{"formula": "Y2La2Si3", "sg": "P-6m2", "case": "at a pressure of 3 GPa", "xc": "r²SCAN", "calculated band gap E_g [eV]": 0.00}
{"formula": "chalcopyrite MgSiP2", "sg": "I-42d", "measured": "band gap = 2.03 eV (chalcopyrite, 298 K, pseudodirect, E perpendicular to c, photoconductivity)", "xc": "PBE+D3", "calculated band gap E_g [eV]": 1.41}
{"formula": "ordered Mg0.5Zn0.5Se", "sg": "R3m", "xc": "r²SCAN", "calculated band gap E_g [eV]": 2.24}
{"formula": "rock-salt yttrium(III) nitride", "case": "[110] axis strained uniaxially by -4.5%", "measured": "unstrained YN (Fm-3m): band gap = 1.5 eV", "xc": "DFT-LDA", "calculated band gap E_g [eV]": 0.00}
{"formula": "ordered W0.5Mo0.5Te2", "sg": "P-3m1", "xc": "HSE06@PBE", "calculated band gap E_g [eV]": 1.11}
{"formula": "MgCaCl4", "sg": "C2/m", "case": "[010] axis strained uniaxially by -1%", "xc": "r²SCAN0", "calculated band gap E_g [eV]": 7.65}
{"formula": "ordered Sc0.5Ga0.25Al0.25N", "sg": "C2/m", "xc": "DFT-LDA", "calculated band gap E_g [eV]": 1.03}
{"formula": "Ni2CoSi6", "sg": "I4/mmm", "case": "under biaxial strain of -1% in the (110) plane", "xc": "GGA-PBE", "calculated band gap E_g [eV]": 0.00}
{"formula": "zirconium(IV) selenide (ZrSe2)", "sg": "Pbcn", "measured": "ZrSe2 (1T, P-3m1): band gap = 1.2 eV", "xc": "revPBE", "calculated band gap E_g [eV]": 0.16}
{"formula": "aurous bromide (AuBr)", "sg": "P42/ncm", "xc": "HSE", "calculated band gap E_g [eV]": 2.21}
{"formula": "V2TiRuO8", "sg": "Imm2", "case": "at the lattice parameters of HfTiV2O8", "xc": "GGA-PBE", "calculated band gap E_g [eV]": 0.00}
{"formula": "BiSbS3", "sg": "Cm", "xc": "HSE", "calculated band gap E_g [eV]": 1.22}
{"formula": "Al2GaBN4", "sg": "Pm", "xc": "HSE", "calculated band gap E_g [eV]": 4.88}
{"formula": "vacancy-ordered double perovskite rubidium chloroplatinate", "case": "at the lattice parameters of Cs2PtCl6", "xc": "GW (G₀W₀@PBE)", "calculated band gap E_g [eV]": 4.47}
{"formula": "Rh2Th", "sg": "Fd-3m", "xc": "DFT-LDA", "calculated band gap E_g [eV]": 0.00}
{"formula": "ordered Zr0.5Ti0.5Se2", "sg": "P2/m", "case": "under biaxial strain of -3% in the (100) plane", "xc": "DFT-LDA", "calculated band gap E_g [eV]": 0.00}